Calculated properties

Calculations on Y3AlO6 (yttrium aluminum oxide) (R-3) with DFT (r2SCAN) yield a bulk modulus B_0 of 164 GPa.
Calculations on Ag5Au2Zn (Pbam) with DFT (r2SCAN) yield an Ag 4d orbital occupancy per atom of 9.9, a centroid of the occupied Ag 4d PDOS (E_F = 0) of -4.84 eV, an Au 5d orbital occupancy per atom of 9.8, a centroid of the occupied Au 5d PDOS (E_F = 0) of -4.56 eV, a Zn 3d orbital occupancy per atom of 10 and a centroid of the occupied Zn 3d PDOS (E_F = 0) of -7.72 eV.
With r²SCAN+U, we obtain for NaCoHP2O7 (P1) an O 2p orbital occupancy per atom of 5.1 and an oxygen 2p band centre (filled states only, valence band top at zero) of -3.67 eV.
With DFT (r2SCAN), we obtain for Ra3Cu2H8 (radium copper hydride) (R-3m) a principal component of the electric field gradient at the copper site of -1.70 ×10²¹ V/m², a (V_xx − V_yy)/V_zz at the Cu site of 0.00, a modulus of the copper nuclear quadrupole coupling e²Qq/h of 9.02 MHz and a highest-frequency Cu NQR line of 4.51 MHz.
With DFT (r2SCAN), we obtain for Cu5Ga3 (Cmmm) a bare intraband plasma frequency ħω_p of 8.21 eV, a lowest bare plasma energy over all polarisations of 7.87 eV, a lowest bulk plasmon energy of 15.51 eV, a −ε′/ε″ (633 nm) of 1.2, an opaque-surface solar absorptance α_sol of 22 % and a visible transmittance T_vis at a film thickness of 10 nm of 25 %.
Calculations on Bi2Zr2O7 (Fd-3m) with GW (G0W0@r²SCAN) yield a calculated band gap of 4.21 eV. In the lab, Bi2Zr2O7 (defect fluorite, Fm-3m) shows a band gap of 2.27 eV (powder, UV-Vis-NIR diffuse reflectance).
Calculations on Rh2Bi3 (R-3c) with DFT (r2SCAN) yield a Rh 4d orbital occupancy per atom of 8.5, a centroid of the occupied Rh 4d PDOS (E_F = 0) of -2.54 eV, a Bi 6s orbital occupancy per atom of 1.8, a centroid of the occupied Bi 6s PDOS (E_F = 0) of -11.19 eV, a Bi 6p orbital occupancy per atom of 3.1 and a centroid of the occupied Bi 6p PDOS (E_F = 0) of -3.12 eV.
With DFT (r2SCAN), we obtain for NiAs-type IrSn (P63/mmc) a maximum ρλ over the transport axes of 14.9 ×10⁻¹⁶ Ω m².